DFT results

We ran DFT (PBEsol) on CaAs2 in C2/m and found that its ΔH_f is -0.66 eV per atom.
We ran BEEF-vdW on Pt3Cd in P4/mmm and found that its atomic volume is 16.9 A^3/atom.
When boron monophosphide in P-6m2 (-3% strain along the [1-100] axis, no transverse cell relaxation) is calculated with GFN1-xTB (tight binding), the calculated smallest valence-to-conduction band gap at the same k-point is 0.742 eV. As measured, BP (F-43m) has a smallest direct gap of 4.25 eV (film, photo- and electroreflectance).
We ran HSE06 hybrid DFT on L12 Ni3Sn ((001)-plane biaxial strain: +3%) and found that its lowest zone-center optical phonon frequency (negative if imaginary) is 122.0 cm^-1.
We ran r2SCAN+rVV10 on Pb3S2Se in Cmcm and found that its electron band mass is 0.16 mₑ.
When Au2InScSe3S in P1 is calculated with r2SCAN+SOC (remark: doubtful: it includes the strain energy of another functional's geometry), the ΔH_f is -0.75 eV per atom.
When Ga3AlAsP3 in Pmm2 is calculated with r2SCAN meta-GGA, the ΔH_f is -0.55 eV per atom.
When cubic magnesium fluorozirconate is calculated with HSE06 hybrid DFT, the calculated E_g is 9.19 eV.